Computed values

We ran DFT-PBEsol on TiIrAl2 in I-4m2 and found that its direction-averaged ρλ is 13.18 10⁻¹⁶ Ω m², its product of resistivity and electron mean free path in the ab plane is 25.10 10⁻¹⁶ Ω m², its out-of-plane (c-axis) ρλ product is 6.763 10⁻¹⁶ Ω m², its ν_VRH is 0.321, its longitudinal acoustic velocity (polycrystalline average) is 5.676 km s⁻¹ and its transverse elastic wave velocity in the polycrystal is 2.917 km s⁻¹.
We ran r²SCAN+D3(BJ) on CaMg2Bi2 in P-3m1 and found that its hole effective mass mh* harmonically averaged over directions is 0.158 m0. In experiments on it, the hole mass is 0.46 m_e (single crystal, density-of-states mass from room-temperature Seebeck and Hall data).
We ran DFT-PBEsol on sodium chloride and found that its hole effective mass mh* harmonically averaged over directions is 1.249 m0, its Voigt–Reuss–Hill shear modulus is 15.29 GPa, its modulus of elasticity (Hill average) is 38.36 GPa, its C11 is 55.34 GPa and its C12 is 11.32 GPa. As measured, it has a shear modulus of 14.8 GPa, a Young's modulus of 40 GPa (polycrystal, hot forged), a C11 of 49.1 GPa (halite, single crystal, 298 K) and a C12 of 12.4 GPa (cubic, single crystal).
When elpasolite cesium sodium yttrium fluoride is calculated with DFT-PBEsol, the Voigt–Reuss–Hill shear modulus is 19.86 GPa, the modulus of elasticity (Hill average) is 50.45 GPa, the C11 is 63.39 GPa, the C12 is 23.22 GPa and the C44 is 19.71 GPa.
When AlBAs2 in R3m (+1.6% biaxial strain in the (0001) plane) is calculated with PBEsol+D3(BJ), the theoretical lowest direct bandgap is 0.508 eV.
When AuCd-type MoPt is calculated with DFT-PBE, the ΔHf is -0.33 eV/atom.
When cubic rubidium hexafluorogermanate is calculated with GW (G₀W₀@PBE), the theoretical electronic band gap is 10.67 eV.
When delta-tungsten carbide (+2.25% biaxial strain in (10-10), no Poisson relaxation) is calculated with DFT-PBEsol (remark: without LO-TO splitting), the ω_max(Γ) is 582 cm⁻¹.